Calculated properties

Formula & Symmetry & Case & Method & Remark & Result & observed \\
\hline
Re$_3$Se$_2$Te$_4$ & P$\bar{6}$m2 & - & r²SCAN+rVV10 & - & total magnetic moment per atom 0.29 μ_B/atom & - \\
Sr3Ga3Si2SbO14 & P321 & - & DFT (PBEsol) & doubtful & harmonic mean of the directional hole effective masses 4.439 m_e & - \\
Ba$_3$CaTi$_4$O$_{10}$ & I4/mmm & at the lattice parameters of Ba$_3$EuTi$_4$O$_{10}$ & r2SCAN meta-GGA & doubtful: the cells may be in different spin or electronic states, so their differences needn't come from the stated change & stiffness matrix element C33 158.6 GPa; stiffness matrix element C44 66.00 GPa & - \\
NaUO$_3$ & Pm$\bar{3}$m & - & r²SCANh & - & theoretical energy gap 2.64 eV & - \\
Cs2PtC6N6 & P-31m & - & DFT (PBEsol) & - & density ρ 2.659 g/cm^3; average nearest-neighbor distance 1.490 angstrom; lattice parameter along the a axis 8.111 angstrom; lattice parameter c 6.762 angstrom; average Cs-site bond length (6 nearest neighbors) 3.170 angstrom & - \\
VBr$_3$ & C2/m & ferromagnetic & PBEsol+SOC & - & total magnetic moment per atom 0.50 μ_B/atom & - \\
fcc Ag & - & under biaxial strain of -1.5% in the (111) plane & HSE06 hybrid DFT & doubtful: the k-mesh, or the interpolation on it, may be too coarse & volume 17.5 Å³/atom & unstrained Ag (Fm-3m): volume 17.05 Å³/atom (293 K, diffraction) \\
R-phase NiTi & P$\bar{3}$ & uniaxially strained by +0.5% along [0001] & r2SCAN meta-GGA & - & lattice parameter along the a axis 7.198 angstrom; lattice parameter c 5.354 angstrom; density ρ 6.628 g/cm^3; average nearest-neighbor distance 2.463 angstrom; shortest Ti nearest-neighbour distance 2.388 angstrom; distance from titanium to the furthest atom in its first coordination sphere 3.211 angstrom & unstrained NiTi (phase not stated): density 6.45 g/cm³ (near-equiatomic alloy); unstrained NiTi (P-3): a = 7.341, c = 5.27 Å (diffraction) \\
Sr$_4$Mg$_4$SnPb$_3$ & Pm & at the lattice parameters of Sr$_4$Mg$_4$Ga$_3$Sn & HLE17 & - & DOS within ~0.4 eV of E$_F$ 0.137 states/eV per atom & - \\
Xe & P6$_3$/mmc & P = 6 GPa & rVV10 & - & theoretical lowest direct bandgap 6.283 eV & Xe (solid, Fm-3m) at ambient pressure: band gap 9.3 eV (55 K) \\
Mg2La3In & Cmmm & - & MACE-MPA-0 (machine-learned potential) & - & minimum optical phonon frequency ω$_{min}$ at the Γ point (imaginary modes negative) 28.95 cm-1 & - \\
ZnSnF$_6$ & R$\bar{3}$ & - & RPA@r²SCAN & doubtful: it includes the strain energy of another functional's geometry & formation energy from the elements -2.61 eV per atom & - \\